- Ga in Cmce: DFT-PBEsol lattice parameter a 4.548 Å, c-axis lattice parameter 4.476 Å, volumetric mass density 5.962 g cm⁻³, mean nearest-neighbour distance 2.492 Å, minimum distance from Ga to any other atom 2.492 Å [measured: a = 4.523, b = 7.661, c = 4.524 Å (diffraction, on the paper's own axes), density 5.904 g/cm³ (near STP)]
- MnCoAgSn in F4̄3m, no. 216, ε_[111] = +0.8%, uniaxial: DFT (LDA) lattice parameter a 6.148 Å, volumetric mass density 9.730 g cm⁻³, mean nearest-neighbour distance 2.652 Å, smallest first-neighbour distance of manganese 2.644 Å, first-shell Mn bond distance (max.) 2.716 Å, average Poisson strain -0.302 %
- WSiC₂ in P3m1, no. 156: DFT-PBE lattice parameter a 3.111 Å, c-axis lattice parameter 5.621 Å, volumetric mass density 8.314 g cm⁻³, mean nearest-neighbour distance 1.942 Å
- ordered In₀.₅Ga₀.₅Se, isolated sheet: DFT-PBEsol lattice parameter a 3.862 Å, mean nearest-neighbour distance 2.554 Å, thickness d from the bottommost to the topmost atom 5.093 Å, smallest first-neighbour distance of gallium 2.499 Å, first-shell Ga bond distance (max.) 2.606 Å
- TaTi3Si4 in Pmmm, -2% uniaxial strain along [001]: DFT-PBEsol lattice parameter a 3.586 Å, cell length b 4.371 Å, c-axis lattice parameter 7.390 Å, volumetric mass density 6.264 g cm⁻³, mean nearest-neighbour distance 2.567 Å, smallest first-neighbour distance of silicon 2.547 Å
- Y₂InGaO₆ in P6̄m2, no. 187: DFT-PBE lattice parameter a 3.628 Å, c-axis lattice parameter 11.97 Å, volumetric mass density 5.576 g cm⁻³, mean nearest-neighbour distance 2.084 Å
- GaAlSeS in P3m1, no. 156, biaxial ε_∥ = +2.4%, (0001) plane: PBE+D3(BJ) lattice parameter a 3.746 Å, c-axis lattice parameter 15.63 Å, volumetric mass density 3.633 g cm⁻³, mean nearest-neighbour distance 2.418 Å, smallest first-neighbour distance of selenium 2.457 Å, first-shell Se bond distance (max.) 2.468 Å
- KH₃F₄ in R3̄c, no. 167, ε_[11̄00] = +3%, uniaxial: DFT-PBE lattice parameter a 7.599 Å, c-axis lattice parameter 12.64 Å, volumetric mass density 1.897 g cm⁻³, mean nearest-neighbour distance 1.268 Å, smallest first-neighbour distance of potassium 2.738 Å, first-shell K bond distance (max.) 2.788 Å [measured: unstrained KH3F4 (R-3c): a = 7.458, c = 11.818 Å (173 K)]
- ordered AlAs₀.₅P₀.₅ in P4̄m2, no. 115, ε_[110] = -0.5%, uniaxial: DFT-PBE lattice parameter a 3.965 Å, c-axis lattice parameter 5.625 Å, volumetric mass density 3.001 g cm⁻³, mean nearest-neighbour distance 2.416 Å, smallest first-neighbour distance of aluminum 2.402 Å, first-shell Al bond distance (max.) 2.461 Å
- In₃GaSe₃S in P3m1, no. 156, biaxial ε_∥ = -0.5%, (0001) plane: PBE+D3(BJ) lattice parameter a 3.908 Å, c-axis lattice parameter 16.35 Å, volumetric mass density 5.246 g cm⁻³, mean nearest-neighbour distance 2.582 Å, smallest first-neighbour distance of indium 2.541 Å, first-shell In bond distance (max.) 2.785 Å
- α-aluminum(III) oxide in R3̄c, no. 167, at a pressure of 15 GPa: DFT-PBEsol lattice parameter a 4.695 Å, c-axis lattice parameter 12.77 Å, volumetric mass density 4.169 g cm⁻³, mean nearest-neighbour distance 1.829 Å [measured: Al2O3 (corundum, R-3c) at ambient pressure: density 3.99 g/cm³ (ruby); Al2O3 (sapphire, R-3c) at ambient pressure: a = 4.759 Å (single crystal)]
- FeZnSSe in Cm, no. 8, biaxial ε_∥ = +1.6%, (001) plane: DFT-PBE lattice parameter a 6.817 Å, cell length b 3.989 Å, c-axis lattice parameter 6.679 Å, volumetric mass density 4.493 g cm⁻³, mean nearest-neighbour distance 2.370 Å, smallest first-neighbour distance of sulfur 2.328 Å
- Cs₄PF in Pmn2₁, no. 31, biaxial ε_∥ = +3%, (001) plane: DFT-PBEsol lattice parameter a 5.848 Å, cell length b 8.935 Å, c-axis lattice parameter 10.49 Å, volumetric mass density 3.525 g cm⁻³, mean nearest-neighbour distance 3.072 Å, smallest first-neighbour distance of phosphorus 3.455 Å
- TaWMo2S8 in Pmm2: PBE+D3(BJ) lattice parameter a 3.192 Å, cell length b 11.96 Å, c-axis lattice parameter 5.532 Å, volumetric mass density 6.390 g cm⁻³, mean nearest-neighbour distance 2.411 Å, smallest first-neighbour distance of sulfur 2.406 Å
- GaNiO₃ in R3̄, no. 148: DFT-PBEsol (remark: not the ground state) lattice parameter a 4.947 Å, c-axis lattice parameter 13.23 Å, volumetric mass density 6.266 g cm⁻³, mean nearest-neighbour distance 1.924 Å
- In₂GaAlO₆ in Cm, no. 8: DFT-PBE lattice parameter a 12.62 Å, cell length b 3.238 Å, c-axis lattice parameter 6.029 Å, volumetric mass density 5.749 g cm⁻³, mean nearest-neighbour distance 1.932 Å, lattice parameter β (conventional cell) 98.15 degrees
- ScNbN₂Br₂, isolated sheet: DFT-PBEsol lattice parameter a 3.485 Å, cell length b 3.999 Å, mean nearest-neighbour distance 2.249 Å, thickness d from the bottommost to the topmost atom 5.723 Å
- K₂FeCoSe₄ in C2, no. 5: DFT-PBE lattice parameter a 7.293 Å, cell length b 11.76 Å, c-axis lattice parameter 5.543 Å, volumetric mass density 3.848 g cm⁻³, mean nearest-neighbour distance 2.603 Å, lattice parameter β (conventional cell) 112.6 degrees
- GeSi₂O₆ in C2, no. 5, ε_[100] = -2.4%, uniaxial: DFT-PBE lattice parameter a 8.599 Å, cell length b 5.020 Å, c-axis lattice parameter 5.603 Å, volumetric mass density 3.087 g cm⁻³, mean nearest-neighbour distance 1.644 Å, smallest first-neighbour distance of silicon 1.627 Å
- CoPd in Pmm2, no. 25, FM ordering: DFT-PBEsol lattice parameter a 2.640 Å, cell length b 4.241 Å, c-axis lattice parameter 9.063 Å, volumetric mass density 10.82 g cm⁻³, mean nearest-neighbour distance 2.553 Å
- HfTiNb2N4 in P2/m, +1% uniaxial strain along [010]: DFT-PBEsol lattice parameter a 5.317 Å, cell length b 3.117 Å, c-axis lattice parameter 5.367 Å, volumetric mass density 9.278 g cm⁻³, mean nearest-neighbour distance 2.162 Å, smallest first-neighbour distance of niobium 2.187 Å
- cubic Sr2NiWO6 in Fm-3m: DFT-r2SCAN lattice parameter a 7.894 Å, volumetric mass density 6.938 g cm⁻³, mean nearest-neighbour distance 2.104 Å [measured: Sr2NiWO6 (tetragonal double perovskite, I4/m): density 6.97 g/cm³ (powder, nanostructure, 292 K, X-ray density, nanocrystalline, 49 nm crystallites, XRD Rietveld refinement)]
- NbW₂CN₂ in Cm, no. 8, biaxial ε_∥ = +0.75%, (001) plane: DFT-PBEsol lattice parameter a 7.623 Å, cell length b 2.919 Å, c-axis lattice parameter 5.753 Å, volumetric mass density 13.30 g cm⁻³, mean nearest-neighbour distance 2.171 Å, smallest first-neighbour distance of tungsten 2.152 Å
- CdZn₃S₂Te₂ in P4̄m2, no. 115, biaxial ε_∥ = +1.6%, (001) plane: DFT-PBE lattice parameter a 4.254 Å, c-axis lattice parameter 11.61 Å, volumetric mass density 4.962 g cm⁻³, mean nearest-neighbour distance 2.537 Å, smallest first-neighbour distance of sulfur 2.433 Å, first-shell S bond distance (max.) 2.447 Å
- Gd3Ni2CuPb12 in P-62m: PBE+U lattice parameter a 11.66 Å, c-axis lattice parameter 4.171 Å
- ZrMoTe₄ in P6̄m2, no. 187: rev-vdW-DF2 lattice parameter a 3.713 Å, c-axis lattice parameter 13.97 Å, volumetric mass density 6.945 g cm⁻³, mean nearest-neighbour distance 2.828 Å, smallest first-neighbour distance of molybdenum 2.771 Å, first-shell Mo bond distance (max.) 2.771 Å
- W₂TiVO₈ in Pmmm, no. 47: DFT-PBE (remark: doubtful) lattice parameter a 2.822 Å, cell length b 6.692 Å, c-axis lattice parameter 6.893 Å, volumetric mass density 7.583 g cm⁻³, mean nearest-neighbour distance 1.975 Å
- In (indium metal) in Pm3̄m, no. 221: DFT-PBE lattice parameter a 3.069 Å, volumetric mass density 6.596 g cm⁻³, mean nearest-neighbour distance 3.069 Å, minimum distance from In to any other atom 3.069 Å [measured: In (face-centred tetragonal, I4/mmm): density 7.31 g/cm³ (293 K)]
- Mo2CoNiP2 in P-62m, at 3 GPa: DFT-PBE lattice parameter a 5.787 Å, c-axis lattice parameter 7.527 Å, volumetric mass density 8.476 g cm⁻³, mean nearest-neighbour distance 2.277 Å, smallest first-neighbour distance of nickel 2.206 Å, first-shell Ni bond distance (max.) 2.810 Å
- ordered SnS₁.₇₅Se₀.₂₅ in R3m, no. 160, ε_[11̄00] = +1.5%, uniaxial: DFT-PBE lattice parameter a 7.610 Å, c-axis lattice parameter 18.18 Å, volumetric mass density 4.292 g cm⁻³, mean nearest-neighbour distance 2.611 Å, smallest first-neighbour distance of tin 2.595 Å, first-shell Sn bond distance (max.) 2.739 Å
- Ti6VC2N5 in R3m: DFT-PBEsol lattice parameter a 2.982 Å, c-axis lattice parameter 50.97 Å, volumetric mass density 5.484 g cm⁻³, mean nearest-neighbour distance 2.093 Å, smallest first-neighbour distance of vanadium 2.052 Å, first-shell V bond distance (max.) 2.091 Å
- GaAlNP in Pmm2, no. 25, ε_[100] = +1.5%, uniaxial: DFT-PBEsol lattice parameter a 3.541 Å, cell length b 3.530 Å, c-axis lattice parameter 4.851 Å, volumetric mass density 3.881 g cm⁻³, mean nearest-neighbour distance 2.071 Å, smallest first-neighbour distance of aluminum 1.972 Å